Calculated properties

orthorhombic Ti2MoGe2Si4 (space group C222) by HSE06 hybrid DFT (remark: doubtful: it includes the strain energy of another functional's geometry) => enthalpy of formation -0.47 eV/atom
rhombohedral Pb7S3SeTe3 (space group R3m) by r2SCAN meta-GGA => enthalpy of formation -0.59 eV/atom
tetragonal TaNb4Mo5 (space group P4/mmm) by DFT-LDA (remark: doubtful: it includes the strain energy of another functional's geometry) => enthalpy of formation -0.11 eV/atom
monoclinic Y2CoMnCSi2 (space group Cm) by HSE06 hybrid DFT (remark: doubtful: it includes the strain energy of another functional's geometry) => enthalpy of formation -0.41 eV/atom
tetragonal AuCu2Al (space group P4/mmm) by HSE06 hybrid DFT (remark: doubtful: it includes the strain energy of another functional's geometry) => enthalpy of formation -0.25 eV/atom
W2CoB2 (space group P4/mbm) by RPA@PBEsol (remark: doubtful: it includes the strain energy of another functional's geometry) => enthalpy of formation -0.33 eV/atom
orthorhombic Al3BP3Sb (space group Amm2) by MACE-MPA-0 (machine-learned potential) => enthalpy of formation -0.32 eV/atom
hexagonal Sr2PdGa3 (space group P63/mmc) by PET-MAD-S 1.6 (machine-learned potential) => enthalpy of formation -0.61 eV/atom
rhombohedral Hf3Zr3PtCu (space group R3) by DFT (PBEsol) => enthalpy of formation -0.27 eV/atom
trigonal Y9In3O2 (space group P-3m1) by DFT (PBEsol) => enthalpy of formation -1.17 eV/atom
rhombohedral Y2IrPd3 (space group R-3m) by MACE-MPA-0 (machine-learned potential) => enthalpy of formation -0.75 eV/atom
trigonal PbZn2Se2Te (space group P3m1) by HSE06 hybrid DFT => enthalpy of formation -0.57 eV/atom
monoclinic indium(I) sulfide (In2S) (space group C2/m) by DFT (PBEsol) => enthalpy of formation -0.28 eV/atom
Ti3Ru4Ni2Al3 (space group P-3m1), P-3m1 order with 67% unlike pairs by r2SCAN meta-GGA => enthalpy of formation -0.81 eV/atom
MgMnFe2N (space group P4/mmm) by RPA@PBEsol (remark: doubtful: it includes the strain energy of another functional's geometry) => enthalpy of formation -0.05 eV/atom
Ba6NiAg (space group P-31c) by BEEF-vdW => enthalpy of formation -0.09 eV/atom
orthorhombic Ti2MoAl3 (space group Cmmm) by DFT (PBEsol) => enthalpy of formation -0.35 eV/atom
orthorhombic strontium orthoplumbate (Sr2PbO4) (space group Cmce) by DFT-LDA (remark: doubtful: it includes the strain energy of another functional's geometry) => enthalpy of formation -2.34 eV/atom; vs experimental value: Sr2PbO4 (Pbam): formation enthalpy -1565 kJ/mol (powder, 298.15 K, isoperibol solution calorimetry in 6M HCl)
orthorhombic Tl4F3Br (space group Pmmm) by HSE06 hybrid DFT => enthalpy of formation -1.46 eV/atom
Mn2Co2Ni5 (space group C2/m) by DFT (PBEsol) => enthalpy of formation 0.02 eV/atom
TaNiGa (space group P-62m) by rSCAN (remark: doubtful: it includes the strain energy of another functional's geometry) => enthalpy of formation -0.36 eV/atom
Ti5AgIn4 (space group P4/mmm) by DFT-LDA (remark: doubtful: it includes the strain energy of another functional's geometry) => enthalpy of formation -0.17 eV/atom
Ir2Sn (space group Pnma) by SevenNet-0 (machine-learned potential) => enthalpy of formation 0.00 eV/atom
trigonal HgCdSSe (space group P3m1) by r2SCAN meta-GGA => enthalpy of formation -0.47 eV/atom